Computed values

ordered BBr1.5I1.5 in Pm was studied in MACE-MPA-0+D3(BJ) (machine-learned potential), where its volume equals 37.1 Å³ per atom. Within DFT (PBEsol), CrPtPdNi in P2/m is found to have a volume of 13.3 Å³ per atom. Within r2SCAN meta-GGA, Cu3Au-type Ni3Sn ((001)-plane biaxial strain: +0.5%) is found to have a volume of 12.6 Å³ per atom. As measured, unstrained Ni3Sn (Pm-3m) has a volume of 13.03 Å³/atom (diffraction). monoclinic Ba2BiTaO6 (+0.75% uniaxial deformation along [001]) was studied in HSE06 hybrid DFT, where its volume equals 15.7 Å³ per atom. Within HSE06 hybrid DFT, MgPt2Ga in Fm-3m is found to have a volume of 15.0 Å³ per atom. Within r2SCAN meta-GGA, MnCo3Te2Se2 in Cmm2 (remark: doubtful) is found to have a volume of 22.5 Å³ per atom. ordered Ba0.5Sr0.5Zr0.5Ti0.5O3 in F-43m (+3% uniaxial deformation along [001]) was studied in PET-OMAD-S (machine-learned potential), where its volume equals 13.4 Å³ per atom. KScS2 in P63/mmc was studied in r2SCAN meta-GGA, where its volume equals 23.0 Å³ per atom. Measurements on KScS2 (R-3m) find a volume of 22.76 Å³/atom (292 K, diffraction). CO2 in P42/mnm was studied in r2SCAN+rVV10 (remark: doubtful), where its volume equals 13.5 Å³ per atom. When CO2 (Pa-3) is measured, the volume is 14.82 Å³/atom (150 K, diffraction). ordered SrCuSi0.5Ge2.5 in Amm2 was studied in r2SCAN meta-GGA, where its volume equals 19.6 Å³ per atom. Within DFT (PBEsol), A15 V3Pt in Pm-3n ((001)-plane biaxial strain: -1%) is found to have a volume of 13.3 Å³ per atom. When unstrained V3Pt (Pm-3n) is measured, the volume is 13.89 Å³/atom (diffraction). Within SevenNet-l3i5 (machine-learned potential), ordered NaGaSe0.5Te1.5 in Fmm2 ((010)-plane biaxial strain: -2.4%) is found to have a volume of 27.3 Å³ per atom. Cd2Hg4S3Se3 in P3m1 (+1.2% biaxial strain in the (0001) plane) was studied in PET-OMat-S (machine-learned potential), where its volume equals 29.0 Å³ per atom. ordered InTe0.5Se0.25S0.25 in R3m ((0001)-plane biaxial strain: +0.75%) was studied in PET-OMat-S+D3(BJ) (machine-learned potential), where its volume equals 31.6 Å³ per atom. Within PET-MAD-S 1.6 (machine-learned potential), ordered CaMgSi0.75Ge0.25 in I4mm ((001)-plane biaxial strain: +0.5%) is found to have a volume of 23.5 Å³ per atom. Within MEAM (force field), Fe7Cr6 in R-3m ((0001)-plane biaxial strain: -1%) is found to have a volume of 12.1 Å³ per atom. Ga3B3N4As2 in Amm2 was studied in SCAN+rVV10, where its volume equals 14.0 Å³ per atom. Within DFT (PBEsol), SrMnP in P4/nmm (under an applied pressure of 4.5 GPa) is found to have a volume of 19.6 Å³ per atom. Within PET-MAD-S 1.6 (machine-learned potential), Al7GaP2As6 in Pmm2 is found to have a volume of 22.3 Å³ per atom. MgSn3C in Pm-3m was studied in WC, where its volume equals 21.7 Å³ per atom. Within r2SCAN meta-GGA, RuAgF6 in P-31c (under an applied pressure of 20 GPa) is found to have a volume of 10.8 Å³ per atom. Within r2SCAN meta-GGA, Mg2CuAu3Zn10 in Cm is found to have a volume of 15.5 Å³ per atom. Nb5Ag2 in I4/mmm ((110)-plane biaxial strain: +1.2%) was studied in r2SCAN meta-GGA, where its volume equals 18.0 Å³ per atom. LiLuS2 in R-3m ((0001)-plane biaxial strain: -1.5%) was studied in DFT (PBEsol), where its volume equals 18.3 Å³ per atom. Within r2SCAN meta-GGA, In4NP2As in Pmm2 (Pmm2 order with 29% unlike pairs) is found to have a volume of 23.4 Å³ per atom. K2GeF6 in Fm-3m was studied in SevenNet-l3i5 (machine-learned potential), where its volume equals 16.3 Å³ per atom. As measured, K2GeF6 (P-3m1) has a volume of 14.13 Å³/atom (diffraction). Within GAM, ZnPd2In in P63/mmc is found to have a volume of 18.6 Å³ per atom. Sc3O in P6322 (+0.5% biaxial strain in the (0001) plane) was studied in PET-OMAD-S (machine-learned potential), where its volume equals 17.3 Å³ per atom. TaVAl6 in Cmmm ((010)-plane biaxial strain: -2%) was studied in DFT (PBEsol), where its volume equals 14.6 Å³ per atom. SrAuAl2Ge in I4mm (under an applied pressure of 0.5 GPa) was studied in PET-MAD-S 1.6 (machine-learned potential), where its volume equals 20.8 Å³ per atom. Within DFT (PBEsol), MgSc2Se2Te2 in C2 is found to have a volume of 31.9 Å³ per atom. Within PET-OMat-S+D3(BJ) (machine-learned potential), HfSnPtSe6 in R3 (remark: doubtful: it relaxed to a cell whose proportions differ from the given one's by over 8%) is found to have a volume of 23.7 Å³ per atom.